Simulation summary

MgVI₄ [No. 166], +2.4% uniaxial strain along [11-20] by r2SCAN+D3(BJ) => cell volume per atom 34 A^3/atom
InSc₃SeTe₅ [No. 160] by DFT-LDA => cell volume per atom 27 A^3/atom
K4AuICl2 [P2/m] by rev-vdW-DF2 => cell volume per atom 36 A^3/atom
K₂Na₂SSe [No. 99] by MS2 => cell volume per atom 27 A^3/atom
SrGa₂ (strontium digallide) [No. 141] by DFT-LDA => cell volume per atom 24 A^3/atom
LaMo₅ [No. 123] by SOGGA => cell volume per atom 17 A^3/atom
La₇In [No. 225], +1.5% uniaxial strain along [110] by GGA-PBEsol => cell volume per atom 32 A^3/atom
4H-elemental silver [No. 194], +1.2% uniaxial strain along [11-20] by MACE-MPA-0 (machine-learned potential) => cell volume per atom 18 A^3/atom [expt.: unstrained Ag (P63/mmc): volume 18.04 Å³/atom (diffraction)]
MnFe5 [P2/m] by GGA-PBEsol => cell volume per atom 11 A^3/atom
ordered In₀.₇₅Al₀.₂₅P [No. 160] by HSE => cell volume per atom 24 A^3/atom
Pd₃TeS₃Se₂ [No. 8] by r²SCAN => cell volume per atom 20 A^3/atom
RhPtNiAl₃ [No. 156], -4.5% biaxial strain in the (0001) plane by BEEF-vdW => cell volume per atom 13 A^3/atom
Cu₂ZnSnS₂Se₂ [No. 5] by HSE => cell volume per atom 22 A^3/atom
HfRhP [F-43m] by r²SCAN => cell volume per atom 17 A^3/atom
PdCuZnAl [No. 216] by DFT-LDA => cell volume per atom 13 A^3/atom
ZrMoS₄ [No. 59] by r2SCAN+rVV10 => cell volume per atom 20 A^3/atom
SO₃ (sulphur trioxide) [No. 14] by r2SCAN+rVV10 => cell volume per atom 13 A^3/atom [expt.: volume 13.78 Å³/atom (diffraction)]
Pd₄Zn₂CdSn [No. 123] by GGA-PBEsol => cell volume per atom 15 A^3/atom
Ba2ZnO3 [C2/c] by GGA-PBEsol => cell volume per atom 17 A^3/atom [expt.: volume 17.36 Å³/atom (diffraction)]
CaIrAl₄Si₂ [No. 123] by PET-OMAD-S (machine-learned potential) => cell volume per atom 18 A^3/atom
CaAuAs [P63mc] by r²SCAN (remark: doubtful) => cell volume per atom 23 A^3/atom
HgBeZnTe₃ [No. 156] by PET-MAD-S 1.6 (machine-learned potential) => cell volume per atom 29 A^3/atom
BaPtO₃ (barium platinate) [No. 63] by optB88-vdW => cell volume per atom 14 A^3/atom
Sr₂Cu₂ZnO₂Se₂ [No. 139] by HISS => cell volume per atom 17 A^3/atom
Ta₂TiCo₉ [No. 164], -1.5% biaxial strain in the (0001) plane by EAM (force field) => cell volume per atom 12 A^3/atom
BaSrPdGa [No. 160] by PET-MAD-S 1.6 (machine-learned potential) => cell volume per atom 36 A^3/atom
LiNbO3-type magnesium metatitanate [No. 161], -1.5% uniaxial strain along [0001] by SCAN => cell volume per atom 10 A^3/atom [expt.: unstrained MgTiO3 (R-3): volume 10.26 Å³/atom (diffraction)]
Ga4AlN5 [I-4m2] by PET-OMAD-S (machine-learned potential) => cell volume per atom 11 A^3/atom
Ti₂TaNbGe₂ [No. 115] by GGA-PBEsol => cell volume per atom 17 A^3/atom
CdZnO2 [P63/mmc] by HSE => cell volume per atom 15 A^3/atom
GaAl₂N₃ [No. 44] by PET-MAD-S 1.6 (machine-learned potential) => cell volume per atom 11 A^3/atom
CaZnCu [No. 129] by MACE-MPA-0 (machine-learned potential) => cell volume per atom 21 A^3/atom